Calculated properties

Pt6GaGe [I-42m] (-1.6% biaxial strain in the (001) plane) was studied in HSE06, where its volume per atom equals 15 A^3/atom.

Pt2CoRu5Al8 [I4/mmm] (+1% biaxial strain in the (100) plane) was studied in CHGNet 0.3.0 (machine-learned potential), where its volume per atom equals 14 A^3/atom.

Within SevenNet-0 (machine-learned potential), RbCdCO3F [P-6m2] is found to have a volume per atom of 15 A^3/atom. As measured, RbCdCO3F (P-6c2) has a volume of 15.23 Å³/atom (293 K, diffraction).

Within PBEsol, Cd3Pb2Se5 [Imm2] is found to have a volume per atom of 32 A^3/atom.

Within PET-OMAD-S (machine-learned potential), Ag2PdSn [P21/m] is found to have a volume per atom of 17 A^3/atom.

Within r2SCAN, CaCd5As4 [P-3m1] is found to have a volume per atom of 24 A^3/atom.

Within r2SCAN, MoTiCSi [R3m] is found to have a volume per atom of 13 A^3/atom.

Within r2SCAN, BaAu2P4 [Fddd] (at 2 GPa) is found to have a volume per atom of 22 A^3/atom. Experimentally, BaAu2P4 (Fddd) at ambient pressure has a volume of 22.54 Å³/atom (293 K, diffraction).

Within r2SCAN+D3(BJ), C4Se6 [P21/c] (at 1 GPa) is found to have a volume per atom of 21 A^3/atom.

V4Ni [Fmmm] (at 12 GPa) was studied in PBEsol, where its volume per atom equals 12 A^3/atom.

BaMgLaTaO6 [F-43m] was studied in HSE06, where its volume per atom equals 13 A^3/atom.

Within r2SCAN, NbW4Mo5 [P4/mmm] is found to have a volume per atom of 16 A^3/atom.

C6H3F3 [C2/c] (at 1.5 GPa) was studied in r2SCAN+D4, where its volume per atom equals 10 A^3/atom. Experiment gives C6H3F3 (C2/c) at ambient pressure a volume of 11.65 Å³/atom (233 K, diffraction).

Mo2Rh3 [I4/mmm] was studied in PBEsol, where its volume per atom equals 15 A^3/atom.

Ca3Hg3As2Sb [P-62m] was studied in PBEsol, where its volume per atom equals 25 A^3/atom.

WMoS2Se2 [R3m] was studied in r2SCAN+D3(BJ), where its volume per atom equals 19 A^3/atom.